Computed values

1. Ca2CdSnS4 (space group P4/mmm): PET-OMAD-S (machine-learned potential) (remark: without LO-TO splitting) highest Γ-point phonon frequency 257 cm⁻¹
2. SbO2 (space group I41/amd): PW91 mean atomic volume 16.7 A^3/atom [experiment: SbO2 (Pna21): volume 12.81 Å³/atom (diffraction)]
3. BiFeO3 (space group R3c), AFM, alternating (0001) planes: LDA+U largest atomic spin magnetic moment 4.119 Bohr magnetons [experiment: BiFeO3 (perovskite, R3c): ordered moment 3.7 μB (for Fe, neutron diffraction)]
4. LiLa2RuO6 (space group P21/c), -2.25% biaxial strain in the (010) plane, other dimensions held: DFT-PBE (remark: doubtful: the gap is so narrow that the bands may be inverted) electron band mass 1.42 m_e
5. MoSb (space group Pm-3m): DFT-r2SCAN calculated VBM–CBM gap 0.00 eV
6. Ba3CaTa2O9 (space group P-3m1): DFT-PBEsol mean atomic volume 14.6 A^3/atom
7. In2O3 (space group R-3c), pressure: 15 GPa: DFT-PBE calculated VBM–CBM gap 1.64 eV [experiment: In2O3 (corundum (α), R-3c) at ambient pressure: optical gap 3.7 eV]
8. Au4InAg (space group R3), +2% (0001) biaxial strain: DFT-PBEsol DOS within ~0.2 eV of E_F 0.325 states/eV per atom, average in-plane stress (tensile positive) 2.948 GPa
9. B3P2As (space group P3m1): PBEsol+D3(BJ) mean atomic volume 12.0 A^3/atom
10. In2GaNAs2 (space group Imm2), +1.6% (010) biaxial strain: DFT (LDA) DOS within ~0.2 eV of E_F 0.104 states/eV per atom, strain energy E_s 4.626 meV per atom, average in-plane stress (tensile positive) 2.181 GPa
11. Hf2Zr2CN2 (space group R3m), +1.5% (0001) biaxial strain: PW91 calculated VBM–CBM gap 0.00 eV
12. cubic TbH2, -1.5% (111) biaxial strain: CHGNet 0.3.0 (machine-learned potential) (remark: not the ground state) mean atomic volume 11.8 A^3/atom [experiment: unstrained TbH2 (Fm-3m): volume 12.03 Å³/atom (diffraction)]